Calculated properties

Formula & Symmetry & System & Theory & Remark & Result & observed \\
\hline
Al2 As5 Ga3 & Cm, No. 8 & - & HSEsol & - & calculated widest gap near the Fermi level 1.308 eV; calculated gap between filled and empty levels 1.308 eV & Al0.40Ga0.60As (alloy, F-43m): band gap 1.92 eV (film, 296 K, band-edge photoluminescence peak energy, composition by AES) \\
tetragonal PbTiO3 & P4mm & neutral O vacancy (next to 1 Ti), 30-atom cell & PBE & - & calculated widest gap near the Fermi level 1.208 eV; calculated gap between filled and empty levels 0.133 eV & - \\
Mo3 Se2 Te6 W1 & Imm2, No. 44 & $\mathrm{P_{Se}}$ defect, 1 out of 4 & r2SCAN+rVV10 & - & calculated widest gap near the Fermi level 0.266 eV; calculated gap between filled and empty levels 0.000 eV & - \\
Ge1 Si1 & I$\bar{4}$m2, No. 119 & - & r2SCAN & - & calculated widest gap near the Fermi level 0.678 eV; calculated gap between filled and empty levels 0.678 eV & Si0.5Ge0.5 (alloy, amorphous): optical gap 1.43 eV (film, hydrogenated a-Si,Ge:H, about 50 at.% Ge, magnetron sputtered, Tauc plot) \\
N2 O1 Si1 Ti1 & Cc, No. 9 & neutral $\mathrm{V_{O}}$ defect, supercell size: 40 atoms & PBE0 & - & calculated widest gap near the Fermi level 3.513 eV; calculated gap between filled and empty levels 3.513 eV & - \\
CdZnTe2 & P3m1 & neutral Cd vacancy, 36-atom cell & LDA & - & calculated widest gap near the Fermi level 0.688 eV; calculated gap between filled and empty levels 0.000 eV & - \\
Mg3 O1 S3 Zn1 & Amm2, No. 38 & - & HSEsol & - & calculated widest gap near the Fermi level 3.109 eV; calculated gap between filled and empty levels 3.109 eV & - \\
Mg5 Se2 Te3 & C2/m, No. 12 & neutral $\mathrm{V_{Te}}$ defect (site 2 of 2), supercell size: 40 atoms & PBE0 & doubtful & calculated widest gap near the Fermi level 1.207 eV; net spin moment of the cell 0.000 μB & - \\
Ge1 Se4 Sn1 & I$\bar{4}$, No. 82 & with +1.5% equibiaxial strain applied parallel to (001) & HSE06 & - & calculated widest gap near the Fermi level 2.395 eV; calculated gap between filled and empty levels 2.395 eV & - \\
Hf1 O6 Sn1 Sr2 & C2/m, No. 12 & $\mathrm{Al_{Sn}}$ defect, 1 out of 4 & PBEsol & doubtful: the moment doesn't fit the electron count, so bands are partly filled on this k-mesh & calculated widest gap near the Fermi level 4.201 eV; calculated gap between filled and empty levels 0.000 eV & - \\
La1 Nb2 O8 Y1 & C2, No. 5 & neutral $\mathrm{Nb_{i}}$ defect, supercell size: 24 atoms & PBEsol & - & calculated widest gap near the Fermi level 2.279 eV; calculated gap between filled and empty levels 0.103 eV & - \\
Hf1 Li2 O6 W1 & R3, No. 146 & $\mathrm{Zn_{Li}}$ defect (3-fold site), 1 out of 8 & PBE & - & calculated widest gap near the Fermi level 3.015 eV; calculated gap between filled and empty levels 0.000 eV & - \\
quartz (silica) & P3$_{2}$21, No. 154 & $\mathrm{H_{O}}$ defect, 1 out of 18 & r2SCAN & - & calculated widest gap near the Fermi level 2.947 eV; calculated gap between filled and empty levels 2.447 eV & undoped SiO2 (quartz, P3121): band gap 9.0 eV (approximate) \\
Cd1 Hg1 Se2 Te2 Zn2 & Pm, No. 6 & - & PBE+D3(BJ) & - & calculated widest gap near the Fermi level 0.457 eV; calculated gap between filled and empty levels 0.457 eV & - \\
Na3As-type lithium phosphide & - & $\mathrm{Sn_{P}}$ defect, biaxial ε$_{∥}$ = +2% on (0001), doping level 1/18 & AM05 & - & calculated widest gap near the Fermi level 0.386 eV; calculated gap between filled and empty levels 0.000 eV & - \\
β-silicon nitride & P6$_{3}$/m, No. 176 & neutral $\mathrm{V_{N}}$ defect (site 1 of 2), supercell size: 42 atoms & HSE06 & - & calculated widest gap near the Fermi level 3.132 eV; calculated gap between filled and empty levels 0.000 eV; net spin moment of the cell 1 μB; largest spin moment on one atom 0.111 μB & undoped Si3N4 (amorphous): band gap 4.8 eV (photoelectron spectroscopy) \\
barium zirconate & Cmmm, No. 65 & with +0.8% equibiaxial strain applied parallel to (110) & HSE06@PBE & - & calculated widest gap near the Fermi level 4.900 eV; calculated gap between filled and empty levels 4.900 eV & unstrained BaZrO3 (cubic perovskite, Pm-3m): band gap 4.8 eV (powder, UV-visible spectroscopy) \\
tungsten sulfoselenide & P$\bar{6}$m2, No. 187 & - & HSE06 & - & calculated widest gap near the Fermi level 1.400 eV; calculated gap between filled and empty levels 1.400 eV & WSeS (P3m1): optical gap 1.84 eV (film, 1 layer, photoluminescence band centre) \\
Hg1 In4 Mg1 S8 & F$\bar{4}$3m, No. 216 & $\mathrm{Zn_{Hg}}$ defect, 1 out of 4 & PBEsol & - & calculated widest gap near the Fermi level 0.959 eV; calculated gap between filled and empty levels 0.959 eV & - \\
Cd2 Mg1 O6 Zn3 & C2, No. 5 & - & revPBE+D3(BJ) & - & calculated widest gap near the Fermi level 0.598 eV; calculated gap between filled and empty levels 0.598 eV & - \\
Al1 In2 N3 & Cm, No. 8 & neutral $\mathrm{V_{N}}$ defect (site 4 of 6), supercell size: 24 atoms & PBE & - & calculated widest gap near the Fermi level 1.287 eV; calculated gap between filled and empty levels 0.000 eV & - \\
Mg2 O6 Si1 Sn1 & R3, No. 146 & - & HSE06 & - & calculated widest gap near the Fermi level 5.463 eV; calculated gap between filled and empty levels 5.463 eV & - \\
lead scandium niobate & Amm2, No. 38 & - & HSE06 & - & calculated widest gap near the Fermi level 3.745 eV; calculated gap between filled and empty levels 3.745 eV & Pb2ScNbO6 (alloy, Pm-3m): band gap 3.2 eV (optical absorption edge) \\
calcite-type gallium borate & R$\bar{3}$c, No. 167 & neutral $\mathrm{B_{Ga}}$ defect, supercell size: 40 atoms & LDA & - & calculated widest gap near the Fermi level 3.644 eV; calculated gap between filled and empty levels 3.644 eV & - \\
CuAu-ordered Ga2PAs & P-4m2 & Ge substituting for As, 1 in 8 & PBEsol+D3(BJ) & - & calculated widest gap near the Fermi level 1.034 eV; calculated gap between filled and empty levels 0.000 eV & undoped Ga2PAs (alloy, F-43m): band gap 2.0 eV (300 K) \\
Be5CdO6 & Cm & neutral O vacancy (site 5 of 6), 36-atom cell & HSE06+D3(BJ)-ATM & - & calculated widest gap near the Fermi level 3.897 eV; calculated gap between filled and empty levels 3.897 eV & - \\
B1 Ga1 P2 & R3m, No. 160 & neutral $\mathrm{V_{P}}$ defect (next to 3 B and 1 Ga), 28-atom supercell under +1% (0001) biaxial strain ({111} of the parent cubic lattice) & LDA & doubtful & calculated widest gap near the Fermi level 0.659 eV & - \\
Sr2SbF & P4/mmm & O substituting for F, 25% O & WC & - & calculated widest gap near the Fermi level 0.327 eV; calculated gap between filled and empty levels 0.000 eV & - \\
Al2 As2 La1 Rb1 & Pm, No. 6 & - & HSE06@PBE & - & calculated widest gap near the Fermi level 0.520 eV; calculated gap between filled and empty levels 0.520 eV & - \\
Sc2InAl2N5 & R3m & - & PBEsol & - & calculated widest gap near the Fermi level 0.824 eV; calculated gap between filled and empty levels 0.824 eV & - \\
AlSb & F-43m & neutral Al interstitial, 32-atom cell & LDA & - & calculated widest gap near the Fermi level 0.932 eV; calculated gap between filled and empty levels 0.000 eV & undoped AlSb (zincblende, F-43m): band gap 1.6 eV (0 K) \\
Al1 Na3 P2 & C2/c, No. 15 & $\mathrm{Si_{P}}$ defect, 1 out of 8 & LDA & - & calculated widest gap near the Fermi level 0.809 eV; calculated gap between filled and empty levels 0.000 eV & - \\